Simulation summary

According to DFT-HSE06, Cu₄IBr₃ in P-43m, no. 215 has a calculated electronic band gap of 2.27 eV. At the DFT-r2SCAN level, bcc molybdenum (-0.8% equibiaxial strain in (001)) shows an ab-plane ρ × λ of 6.115 10⁻¹⁶ Ω m², a ρ0λ along c of 6.226 10⁻¹⁶ Ω m², a strain energy of 3.486 meV atom⁻¹ and an average in-plane stress (tensile positive) of -4.534 GPa. According to optB88-vdW, TiMoCu₂ in P4mm, no. 99 has a cell volume per atom of 14.1 A^3/atom. According to DFT-r2SCAN, rocksalt lanthanum monosulphide (-2.4% biaxial (001) strain at constant perpendicular cell length) has an ab-plane ρ × λ of 10.76 10⁻¹⁶ Ω m², a ρ0λ along c of 11.74 10⁻¹⁶ Ω m², a strain energy of 22.93 meV atom⁻¹ and an average in-plane stress (tensile positive) of -6.427 GPa. Experimentally, Sc3In (P63/mmc) has a Debye temperature of 343 K (from elastic constants, sound velocity). According to DFT-PBE, Sc₃In in Pm-3m, no. 221 has a C44 of 40.56 GPa, a VRH Poisson's ratio of 0.271, a vL (polycrystal) of 4.850 km s⁻¹, a transverse sound velocity vt of the polycrystalline aggregate of 2.717 km s⁻¹ and a ΘD (elastic) of 316.1 K. At the DFT-PBEsol level, MoGeC₂ in R3m, no. 160 shows a ΘD (elastic) of 514.9 K. According to DFT-PBEsol, ScAlN2 in P-4m2 has a cell parameter a of 3.252 Å, a lattice parameter c of 4.644 Å, a volumetric mass density of 3.378 g/cm³ and a mean nearest-neighbour (NN) spacing of 1.967 Å. According to DFT (LDA), HgBe₂S₃ in P3m1, no. 156 has an electron band mass of 0.23 m_e. According to r2SCANh, ScInN₂ in P-4m2, no. 115 (ε = +2.4% along [001], all other strain components zero) has a calculated lowest direct bandgap of 2.856 eV. When SiC (F-43m) is measured, the smallest direct gap is 6.0 eV (3C, 298 K). According to PBE0, 3C-carborundum in F-43m, no. 216 has a calculated lowest direct bandgap of 6.493 eV. Experimentally, ZnCO3 (R-3c) at ambient pressure has a bulk modulus of 124 GPa. At the DFT-PBEsol level, smithsonite (ZnCO3) in R-3c (at 2.5 GPa) shows a bulk elastic modulus of 144 GPa. As measured, SrO (Fm-3m) at ambient pressure has a volume of 17.19 Å³/atom (298 K, diffraction). At the DFT-PBEsol level, rocksalt strontia (at 12 GPa) shows a cell volume per atom of 15.3 A^3/atom. At the DFT-PBEsol level, Sn2GeSi in P-4m2 (+1% uniaxial strain along [001]) (remark: doubtful) shows a uniaxial stress (tension positive) of 0.590 GPa. According to DFT-PBEsol, 2H-LiNbS₂ in P6₃/mmc, no. 194 (remark: without LO-TO splitting) has a top zone-centre optical mode of 463 cm⁻¹. According to DFT-PBEsol, cooperite (platinum monosulfide) (uniaxial [001] strain of -0.75%) (remark: doubtful) has a directional harmonic mean hole mass ⟨1/mh*⟩⁻¹ of 0.334 m_e. When BaCl2 (Pnma) at ambient pressure is measured, the density is 3.86 g/cm³ (anhydrous). When BaCl2 (fluorite, Fm-3m) at ambient pressure is measured, a = 7.34 Å. At the DFT-PBEsol level, cubic barium dichloride in Fm-3m, no. 225 (at 4 GPa) shows a cell parameter a of 7.018 Å, a volumetric mass density of 4.002 g/cm³, a mean nearest-neighbour (NN) spacing of 3.039 Å, a minimum first-shell coordination distance d_min of Cl of 3.039 Å, a longest Cl bond length in the first coordination shell of 3.039 Å and a volumetric strain of -9.004 %.